Formula, Symmetry, Functional, Remark, Result, expt.
Er1 K1 S2, R-3m, SevenNet-0 (machine-learned potential), not the ground state, average volume per atom 25.8 Å3/atom, "volume = 25.17 Å³/atom (296 K, diffraction)"
Al6 Ru1 Ti1, P4/mmm, optB88-vdW, -, "near-Fermi-level density of states (DOS, window half-width ≈ 0.2 eV) 0.404 states/eV per atom", -